DFT results

hybrid DFT (HSE06) predicts that Lu substituting for Y (site 1 of 3) in LaY3O6 in P3m1 (1 in 12) has a calculated widest DOS gap near the Fermi level EF of 5.575 eV and a calculated E_gap (HOMO-LUMO) of 5.575 eV.

Experimentally, undoped CsCdBr3 (P63/mmc) has an optical gap of 4.1 eV (experimental value quoted from earlier work). DFT (PBEsol) predicts that gold substituting for cadmium in hexagonal cesium cadmium bromide (1 out of 6) has a calculated widest DOS gap near the Fermi level EF of 1.541 eV and a calculated E_gap (HOMO-LUMO) of 0.322 eV.

DFT (LDA) predicts that the (10-10) surface of BaCu in P63/mmc (3.9 Å film) has a DOS near EF (about ±0.2 eV) of 0.722 states/eV per atom.

PBE+D3 gives the (0001) surface of α-quartz GeO2 in P3221 (7.6 Å film) an ionisation energy of 8.1 eV.

DFT (LDA) predicts that ε-Au3In(0 0 1) (10.2-Å-thick slab) has a WF of 5.0 eV.

AM05 predicts that zirconium substituting for niobium (site 1 of 2) in ordered NbAs0.5P0.5 in Pc, monoclinic (1 out of 16) has a calculated E_gap (HOMO-LUMO) of 0.000 eV.

PET-OMat-S (machine-learned potential) predicts that a neutral Al vacancy (site 1 of 2) in GaAlAs2 in R3m (32-atom cell, from the pure elements) has an energy of formation of 3.5 eV.

r²SCAN+D3(BJ) predicts that a two-dimensional crystal of MoS5SeW2 in Cm, monoclinic (2 layers thick) has an avg. NN distance rNN of 2.414 Å, a thickness excluding van der Waals radii of 9.571 Å and a mean interlayer distance of 6.279 Å.

PET-OMat-S (machine-learned potential) gives a neutral selenium monovacancy in S2Se2TiZr in P-3m1, trigonal (vs. pure elements, 24 atoms/cell) (remark: doubtful: it includes the strain energy of another functional's geometry) an energy of formation of 2.1 eV.

DFT (r2SCAN) predicts that MgCdZnS3 (magnesium cadmium zinc sulfide) in C222_1, orthorhombic (remark: doubtful: it includes the strain energy of another functional's geometry) has a mixing energy relative to Cd2ZnS3 and Mg2ZnS3 in the I-4m2 structure of -1.050 meV atom⁻¹.

PBEsol+D3(BJ) gives a two-dimensional crystal of PbFCl-type calcium hydride bromide (2 layers thick) a calculated energy gap of 4.1 eV.

DFT (r2SCAN) gives AsB2Sb in R3m, rhombohedral a lattice constant a of 3.560 Å and a lattice parameter c of 34.87 Å.

DFT (PBEsol) gives a (1 0 0) slab of CaCo2P2 (calcium cobalt phosphide) in I4/mmm, tetragonal (5.7-Å-thick slab) a WF of 4.1 eV.

SevenNet-l3i5 (machine-learned potential) gives a neutral F interstitial in α-CsCl in Pm-3m (32-atom cell, Cl-rich) an energy of formation of -1.1 eV.

DFT (r2SCAN) gives intermetallic CaZn3Cu2 in P6/mmm, hexagonal (remark: doubtful) a mixing energy relative to CaZn5 and CaCu5 in the P6/mmm structure of -31.63 meV atom⁻¹.

AM05 gives S substituting for N (next to 4 Hf and 2 Zr) in Hf3ZrN4 in Pm-3m (1 in 16) (remark: doubtful: it includes the strain energy of another functional's geometry) a substitution energy E_sub of 3.1 eV.

DFT (LDA) predicts that AlCsH6KNa in F-43m, cubic has an atomic volume of 13 A^3/atom.

SevenNet-0 (machine-learned potential) predicts that a neutral Ti vacancy in rock-salt TiN in Fm-3m (32-atom cell, Ti-rich) has an energy of formation of 3.8 eV.

revPBE gives the (11-20) surface of BaCaF4 in R-3m (8.3 Å film) an ionisation energy of 6.0 eV.

DFT (r2SCAN) predicts that C substituting for N (5-fold site) in Sc2AgTiN4 in P-6m2 (25% C) has a DOS near EF (about ±0.4 eV) of 0.326 states/eV per atom.

DFT (PBEsol) gives the (10-10) surface of wurtzite CdTe in P63mc (16.2 Å film) (remark: doubtful: it includes the strain energy of another functional's geometry) a surface formation energy of 0.2 J/m².

DFT (PBEsol) gives a neutral arsenic-on-aluminum antisite defect (next to 2 As and 2 P) in Al3AsP2 in C222, orthorhombic (vs. pure elements, 24 atoms/cell) an energy of formation of 2.4 eV.

DFT (PBEsol) gives GaAl2P3 (gallium aluminum phosphide) in P3m1, trigonal an elastic stiffness c44 of 42.28 GPa.

PBE+D3 gives hexagonal lanthanum oxysulfide(11-20) in P-3m1, trigonal (8.1-Å-thick slab) (remark: doubtful: it includes the strain energy of another functional's geometry) a surface formation energy of 1.1 J/m².

BLYP gives a (10-10) slab of VNbC2 (vanadium niobium carbide) in R-3m, rhombohedral (4.4-Å-thick slab) a WF of 3.9 eV.

PET-MAD-S 1.6 (machine-learned potential) predicts that palladium(II) selenide(11-20) in P6_3/mmc, hexagonal (3.8-Å-thick slab) has a surface formation energy of 0.5 J/m².

DFT (PBE) predicts that a two-dimensional crystal of BiGeInTe4 in R3m, rhombohedral (2 layers thick) (remark: doubtful) has a conduction band minimum below the vacuum level of 4.5 eV.

DFT (r2SCAN) predicts that Cd2HgMgS2Te2 in Cm, monoclinic has a heat of formation of -0.7 eV atom⁻¹.

DFT (PBEsol) gives α-tin(1 1 1) (H-capped slab of thickness 7.5 Å) a centre-to-centre vertical distance between the film's highest and lowest atoms other than hydrogen of 4.587 Å and a smallest separation between two non-hydrogen atoms of 2.803 Å.

GLLB-SC gives a two-dimensional crystal of ordered Mg0.5Zn0.5Cl2 in P2/m, monoclinic (1 ML) (remark: doubtful) an electron band mass of 0.69 m_0.

DFT (PBEsol) predicts that a (0001) film of Gd2O3 (about 12 Å thick) has a largest atomic spin magnetic moment of 6.777 μB.

As measured, AgCl (Fm-3m) has a band gap of 3.25 eV (0 K, indirect). hybrid DFT (HSE06) predicts that rock-salt silver chloride has a calculated energy gap of 2.4 eV.